Calculations on As4 O1 Se1 (Pc) (external pressure of 2 GPa) with LDA yield a density of states within about 0.4 eV of the Fermi level of 0.307 states/eV per atom.
With PBEsol, we obtain for GeSi3 (Fmm2) (-0.5% uniaxial strain along [001]) an energy relative to the unstrained cell of 0.136 meV/atom and a uniaxial stress, positive in tension of -0.413 GPa.
With PBE+D3(BJ), we obtain for S1 Se1 Sn1 (P3m1) a calculated band gap of 0.38 eV. As measured, S1 Se1 Sn1 (alloy, P-3m1) has a band gap of 1.59 eV (nanostructure, diffuse reflectance).
Calculations on Ga1 O3 Sc1 (P6_3/mmc) with RPBE yield an electron effective mass of 0.38 electron masses.
With r2SCAN, we obtain for In5GaSb6 (C2/m) (at 2 GPa) a longest distance from Sb to its first shell of neighbours of 3.060 Å and a change in volume of -3.254 %.
Calculations on stannite copper cadmium tin selenide (I-42m) (external pressure of 1 GPa) with LDA yield a volume of 23.1 Å³ per atom. Experiment gives Cu2CdSnSe4 (I-42m) at ambient pressure a volume of 24.26 Å³/atom (diffraction).
With MACE-MPA-0 (machine-learned potential), we obtain for Ge1 Ni1 Pd1 Si1 (Pmn2_1) (under biaxial strain of -2% in the (001) plane) a volume of 14.0 Å³ per atom.
With GFN1-xTB (tight binding), we obtain for ordered Sn0.125Si0.875 (R3m) (under biaxial strain of -1% in the (0001) plane) a volume of 22.7 Å³ per atom.
With CHGNet 0.3.0 (machine-learned potential), we obtain for Al5 In1 N6 (Cm) (under biaxial strain of +1.2% in the (100) plane) a volume of 11.6 Å³ per atom.
With LDA+U, we obtain for CuMnO2 (P-1) (at 10 GPa) a hole mass (harmonic mean over directions) of 1.786 m_e and a largest spin moment on one atom of 3.658 μB. As measured, CuMnO2 (triclinic low-temperature crednerite (C-1 setting), P-1) at ambient pressure has an ordered moment of 3.03 μB (for Mn, 4 K, neutron powder diffraction).
With GFN1-xTB (tight binding), we obtain for ordered Ge1.5Si0.5C (P3m1) (external pressure of 1 GPa) a volume of 16.1 Å³ per atom.
Calculations on C1 Hf2 N3 Ti2 (R-3m) (+1.5% strain applied along the [0001] axis) with PBE yield a density of states within about 0.2 eV of the Fermi level of 0.335 states/eV per atom, an energy relative to the unstrained cell of 3.041 meV/atom and a uniaxial stress, positive in tension of 5.945 GPa.